Pu3Sn (P4mm), +1.5% biaxial strain in the (100) plane by r2SCAN → atomic volume 26.8 Å^3/atom
BaAuZn (Cmcm, orthorhombic) by HSE06 → atomic volume 28.7 Å^3/atom
β1-Cu3Al, -0.75% biaxial strain in the (110) plane by EAM (force field) → atomic volume 11.2 Å^3/atom
K2CdSiSe4 (I-42m) by HSE06 → atomic volume 32.4 Å^3/atom
Cs3RhF6 (C2/m, monoclinic), +2% uniaxial strain along [010] by PBEsol → atomic volume 21.0 Å^3/atom
KCu4S3 (P4/mmm, tetragonal), +1% biaxial strain in the (001) plane by r2SCAN → atomic volume 17.4 Å^3/atom
C6H6N2O5 (P21/c, monoclinic), at 4 GPa by HSE06+D3 → atomic volume 8.5 Å^3/atom [experiment: C6H6N2O5 (P21/c) at ambient pressure: volume 10.14 Å³/atom (150 K, diffraction)]
BeBr2 (Ibam) by rev-vdW-DF2 → atomic volume 26.3 Å^3/atom [experiment: volume 26.77 Å³/atom (diffraction)]
Mg4CuO5 (I4/m, tetragonal) by MACE-MPA-0 (machine-learned potential) → atomic volume 9.6 Å^3/atom
AlGaNAs (Pmm2), Pmm2 order with 44% unlike pairs by MS0 → atomic volume 16.1 Å^3/atom
NbMoAuAl5 (Pmm2, orthorhombic) by PBEsol → atomic volume 15.4 Å^3/atom
RbAg2TlSe2 (C2/m, monoclinic) by PET-MAD-S 1.6 (machine-learned potential) → atomic volume 28.1 Å^3/atom